Simulation summary

HfNb2 (No. 63) by r2SCAN → formation enthalpy 0.06 eV atom⁻¹
Pd6CuAuIn2 (No. 2), 2 + 2 superlattice by PBEsol → atomic volume 15.4 Å³/atom
cubic perovskite calcium titanate by LDA (VWN) → calculated energy band gap 1.82 eV; vs measured: CaTiO3 (orthorhombic perovskite, Pnma): band gap = 3.46 eV
Ti3Si (No. 59) by PBEsol → formation enthalpy -0.52 eV atom⁻¹
B2 NiGa by HSE06 → electronic density of states near the Fermi level (within about 0.4 eV) 0.300 states/eV per atom
Ta4Mn3Fe (Pmmm) by PBEsol → electronic density of states near the Fermi level (within about 0.4 eV) 0.616 states/eV per atom, spin polarisation near the Fermi level 24.28 %, maximum site-projected spin moment 0.647 μ_B
Pt2Pd2Fe3Co3 (No. 31), 2 + 2 superlattice by EAM (force field) → atomic volume 12.6 Å³/atom
MnAl2Ga (No. 194) by r2SCAN (remark: doubtful) → formation enthalpy -0.10 eV atom⁻¹
BaPt2CuAgAu (No. 28), 2 + 2 superlattice by r2SCAN → atomic volume 20.0 Å³/atom
SrAuBi (No. 186) by OFR2 (remark: doubtful: it includes the strain energy of another functional's geometry) → formation enthalpy -0.78 eV atom⁻¹
Mn2CoRhZn4 (No. 123), 2 + 2 superlattice by HSE06 → calculated energy band gap 0.00 eV
Hf3Zr3CN (No. 143), 1 + 1 superlattice by PET-OMAD-S (machine-learned potential) → Voigt–Reuss–Hill shear modulus 65.12 GPa, aggregate Young's modulus Y (VRH) 166.8 GPa, highest Γ-point phonon frequency of the simulation cell 576.0 cm^-1, Poisson's ratio ν_H in the Hill approximation 0.281, longitudinal wave velocity of the polycrystalline aggregate 4.652 km s⁻¹, v_t (polycrystal) 2.568 km s⁻¹
Fe2InS2 (I4/mmm) by HSE06 → electronic density of states near the Fermi level (within about 0.4 eV) 0.225 states/eV per atom
LaNbO4 (lanthanum niobate) (No. 36) by WC (remark: doubtful: it includes the strain energy of another functional's geometry) → formation enthalpy -3.26 eV atom⁻¹
ScInN2 (No. 113), 2 + 2 superlattice by GW (G₀W₀@HSE06) → strong optical absorption onset E_onset at 10 μm⁻¹ 3.728 eV, optical reflectance for 589 nm light 17.22 %, refractive index n (λ = 589 nm) 2.418, extinction coefficient k at 589 nm 0.000, refractive index n (λ = 193 nm) 2.783, extinction coefficient k at 193 nm 1.655
NbGeO4 (No. 113), 2 + 2 superlattice by PBEsol+DMFT → calculated energy band gap 0.00 eV
AgAl2S3Br (No. 8) by LDA → calculated energy band gap 1.87 eV
MgRuZn (No. 38) by r2SCAN (remark: doubtful: it includes the strain energy of another functional's geometry) → formation enthalpy 0.01 eV atom⁻¹
Zr2WAu (No. 123) by SevenNet-l3i5 (machine-learned potential) → formation enthalpy -0.23 eV atom⁻¹
Hf2Ru2SiGe (P-6m2), 2 + 2 superlattice by r2SCAN+SOC → formation enthalpy -0.65 eV atom⁻¹
Ta5V5Cu2 (No. 47), 1 + 1 superlattice by PBEsol → Debye temperature Θ_D from the average sound velocity 283.5 K
ZrSnSi2O8 (No. 82), 1 + 1 superlattice by MACE-MPA-0+D3(BJ) (machine-learned potential) → Voigt–Reuss–Hill shear modulus 83.52 GPa, aggregate Young's modulus Y (VRH) 222.6 GPa, highest Γ-point phonon frequency of the simulation cell 861.4 cm^-1, Poisson's ratio ν_H in the Hill approximation 0.332, longitudinal wave velocity of the polycrystalline aggregate 7.824 km s⁻¹, v_t (polycrystal) 3.921 km s⁻¹
CuAlTe2 (I-42d) by LDA → calculated energy band gap 1.16 eV; vs measured: band gap = 2.06 eV
Mg2YSiGe (No. 65), 1 + 1 superlattice by LDA (VWN) → electronic density of states near the Fermi level (within about 0.4 eV) 0.430 states/eV per atom